Computed values

PBEsol run on BAl4As3Sb2 (R3m) finished: density = 4.133 g/cm³, mean distance to the nearest neighbour = 2.412 Å, lattice constant a = 4.039 Å, lattice constant c = 50.08 Å, mean distance from the B site to its 4 nearest neighbours = 2.326 Å
r2SCAN run on Al finished: density = 2.813 g/cm³, mean distance to the nearest neighbour = 2.824 Å, lattice constant a = 3.994 Å, mean distance from the Al site to its 12 nearest neighbours = 2.824 Å; vs experiment: density = 2.7 g/cm³ (cubic, 293 K), a = 4.05 Å (298 K, 99.996% purity)
PBEsol run on ZnAg7 (Pmm2) finished: density = 10.44 g/cm³, mean distance to the nearest neighbour = 2.802 Å, lattice constant a = 2.868 Å, lattice constant b = 4.655 Å, lattice constant c = 9.778 Å, mean distance from the Zn site to its 12 nearest neighbours = 2.820 Å
PBE run on Co₂FeMg (P4/mmm) finished: density = 6.471 g/cm³, mean distance to the nearest neighbour = 2.493 Å, lattice constant a = 2.893 Å, lattice constant c = 6.071 Å, mean distance from the Mg site to its 8 nearest neighbours = 2.670 Å
PBEsol run on Al₃GaP₄ (P4̄3m), -0.75% uniaxial strain along [001] finished: density = 2.803 g/cm³, mean distance to the nearest neighbour = 2.363 Å, shortest distance from Al to its first shell of neighbours = 2.364 Å, longest distance from Al to its first shell of neighbours = 2.365 Å, mean transverse strain = 0.253 %
PBE run on AgAl₄Mn₂Ni (Pmmm) finished: density = 5.839 g/cm³, mean distance to the nearest neighbour = 2.597 Å, lattice constant a = 2.798 Å, lattice constant b = 5.612 Å, lattice constant c = 6.962 Å, mean distance from the Ag site to its 12 nearest neighbours = 2.746 Å
PBEsol run on Cu₃MgO₄ (Pm) finished: density = 5.205 g/cm³, mean distance to the nearest neighbour = 1.913 Å, lattice constant a = 5.103 Å, lattice constant b = 3.259 Å, lattice constant c = 5.375 Å, β of the conventional cell = 95.42 °
PBE run on HfO₈Zr₃ (Pmm2) finished: density = 6.168 g/cm³, mean distance to the nearest neighbour = 2.110 Å, lattice constant a = 6.924 Å, lattice constant b = 6.924 Å, lattice constant c = 6.515 Å
r2SCAN run on HfMoN (I4̄m2) finished: density = 11.96 g/cm³, mean distance to the nearest neighbour = 2.164 Å, lattice constant a = 4.417 Å, lattice constant c = 8.213 Å, mean distance from the Hf site to its 3 nearest neighbours = 2.200 Å
PBEsol run on Fe₄LaLu (F4̄3m) finished: density = 9.600 g/cm³, mean distance to the nearest neighbour = 2.679 Å, lattice constant a = 7.190 Å, mean distance from the La site to its 16 nearest neighbours = 3.015 Å
PBEsol run on AlN₄Sc₂Y (Fmmm) finished: density = 4.753 g/cm³, mean distance to the nearest neighbour = 2.208 Å, lattice constant a = 6.371 Å, lattice constant b = 9.047 Å, lattice constant c = 12.70 Å
r2SCAN run on Mg3P2 (Pn-3m) finished: density = 2.082 g/cm³, mean distance to the nearest neighbour = 2.595 Å, lattice constant a = 5.992 Å, mean distance from the Mg site to its 4 nearest neighbours = 2.595 Å; vs experiment: a = 5.92 Å (diffraction); Mg3P2 (anti-Mn2O3 type, Ia-3): density = 2.06 g/cm³ (298 K)